DFT results

CuC$_{2}$N$_{3}$ in Cmcm, +1% biaxial strain in the (010) plane
functional: r2SCAN+D3(BJ)
remark: without LO-TO splitting
highest-frequency Γ mode without LO–TO splitting: 2405 1/cm
experiment: unstrained CuC2N3 (Cmcm): highest zone-centre phonon = 2294 cm⁻¹ (powder, Raman and infrared spectroscopy)

B$_{3}$AlP$_{3}$As in Pmm2
functional: PET-OMat-S (machine-learned potential)
remark: without LO-TO splitting
highest-frequency Γ mode without LO–TO splitting: 737 1/cm

B$_{2}$Al$_{4}$N$_{5}$P in P3m1
functional: DFT (PBEsol)
remark: without LO-TO splitting
highest-frequency Γ mode without LO–TO splitting: 1100 1/cm

Cu$_{4}$P in I4/m
functional: DFT (PBEsol)
remark: without LO-TO splitting
highest-frequency Γ mode without LO–TO splitting: 230 1/cm

BaZnGe in P6$_{3}$/mmc, on the lattice of CaZnGe
functional: PET-MAD-S 1.6 (machine-learned potential)
remark: without LO-TO splitting
highest-frequency Γ mode without LO–TO splitting: 253 1/cm

KGaS$_{2}$ in I4/mcm
functional: DFT (PBEsol)
remark: without LO-TO splitting
highest-frequency Γ mode without LO–TO splitting: 376 1/cm

In$_{3}$AlAs$_{3}$Sb in Pmm2
functional: PET-MAD-S 1.6 (machine-learned potential)
remark: without LO-TO splitting
highest-frequency Γ mode without LO–TO splitting: 338 1/cm

Pd$_{2}$InHf in P4/mmm
functional: DFT (r2SCAN)
remark: without LO-TO splitting
highest-frequency Γ mode without LO–TO splitting: 164 1/cm

BaSn$_{2}$F$_{6}$ in Immm
functional: PET-MAD-S 1.6 (machine-learned potential)
remark: without LO-TO splitting
highest-frequency Γ mode without LO–TO splitting: 313 1/cm

Rb2InBiI6 in R-3, biaxial ε_∥ = -2.4%, (11-20) plane
functional: DFT (r2SCAN)
remark: without LO-TO splitting
highest-frequency Γ mode without LO–TO splitting: 113 1/cm

Cr6N in P-31m, on the lattice of Cr6O
functional: hybrid DFT (HSE06)
remark: without LO-TO splitting
highest-frequency Γ mode without LO–TO splitting: 674 1/cm

YTeBr in Pmmn
functional: rVV10
remark: without LO-TO splitting
highest-frequency Γ mode without LO–TO splitting: 190 1/cm

BiCuO4 in Cmmm
functional: HISS
remark: doubtful: it relaxed to a cell whose proportions differ from the given one's by over 8%; without LO-TO splitting
highest-frequency Γ mode without LO–TO splitting: 776 1/cm

TiIrCoGe in I-4m2
functional: DFT (r2SCAN)
remark: without LO-TO splitting
highest-frequency Γ mode without LO–TO splitting: 297 1/cm

alpha-TiNBr in Pmmn
functional: rev-vdW-DF2
remark: without LO-TO splitting
highest-frequency Γ mode without LO–TO splitting: 638 1/cm

Ag$_{8}$SF$_{6}$ in R-3, +1.5% biaxial strain in the (10-10) plane, other dimensions held
functional: DFT (PBEsol)
remark: without LO-TO splitting
highest-frequency Γ mode without LO–TO splitting: 351 1/cm

H in Pa-3, at 2 GPa
functional: rVV10
remark: without LO-TO splitting
highest-frequency Γ mode without LO–TO splitting: 4357 1/cm
experiment: H2 (P63/mmc) at ambient pressure: highest zone-centre phonon = 4150 cm⁻¹ (coherent Raman spectroscopy of the Q1(0) vibron)

In$_{4}$PBi$_{2}$Sb in P-4m2
functional: hybrid DFT (HSE06)
remark: without LO-TO splitting
highest-frequency Γ mode without LO–TO splitting: 267 1/cm

Bi$_{3}$SbS$_{3}$Te$_{3}$ in Pm, -2.4% uniaxial strain along [010], other dimensions held
functional: rVV10
remark: without LO-TO splitting
highest-frequency Γ mode without LO–TO splitting: 224 1/cm

In3Ga2P2Sb3 in C2, +0.8% biaxial strain in the (010) plane
functional: DFT (r2SCAN)
remark: without LO-TO splitting
highest-frequency Γ mode without LO–TO splitting: 328 1/cm

NbSnS$_{2}$Se$_{2}$ in P-3m1, +2.4% biaxial strain in the (0001) plane
functional: HSE06+D3(BJ)
remark: without LO-TO splitting
highest-frequency Γ mode without LO–TO splitting: 366 1/cm

SnTe in Pnma
functional: PET-OMat-S (machine-learned potential)
remark: without LO-TO splitting
highest-frequency Γ mode without LO–TO splitting: 131 1/cm

Ga$_{2}$Al$_{2}$N$_{3}$P in P3m1, -0.8% biaxial strain in the (0001) plane
functional: hybrid DFT (HSE06)
remark: without LO-TO splitting
highest-frequency Γ mode without LO–TO splitting: 760 1/cm

RbK3Se2 in P-4m2
functional: DFT (PBEsol)
remark: without LO-TO splitting
highest-frequency Γ mode without LO–TO splitting: 141 1/cm

In$_{5}$PSb$_{4}$ in I-4
functional: SevenNet-0 (machine-learned potential)
remark: without LO-TO splitting
highest-frequency Γ mode without LO–TO splitting: 272 1/cm

In$_{5}$As$_{2}$Sb$_{3}$ in Imm2
functional: DFT (PBEsol)
remark: without LO-TO splitting
highest-frequency Γ mode without LO–TO splitting: 208 1/cm

CsKNaSb in P-3m1, -1.5% uniaxial strain along [11-20]
functional: DFT (PBEsol)
remark: without LO-TO splitting
highest-frequency Γ mode without LO–TO splitting: 153 1/cm

WNb$_{5}$ in C2/m
functional: PET-OMat-S (machine-learned potential)
remark: without LO-TO splitting
highest-frequency Γ mode without LO–TO splitting: 211 1/cm

Y$_{2}$Rh$_{6}$BC in Fm-3m
functional: DFT (PBEsol)
remark: without LO-TO splitting
highest-frequency Γ mode without LO–TO splitting: 650 1/cm

Sr2ScPO6 in Fm-3m
functional: DFT (PBEsol)
remark: without LO-TO splitting
highest-frequency Γ mode without LO–TO splitting: 824 1/cm

Al$_{2}$AgCu$_{5}$ in P4/mmm
functional: DFT (PBEsol)
remark: without LO-TO splitting
highest-frequency Γ mode without LO–TO splitting: 301 1/cm

LuPd in Cmcm, on the lattice of YPd
functional: PET-MAD-S 1.6 (machine-learned potential)
remark: without LO-TO splitting
highest-frequency Γ mode without LO–TO splitting: 129 1/cm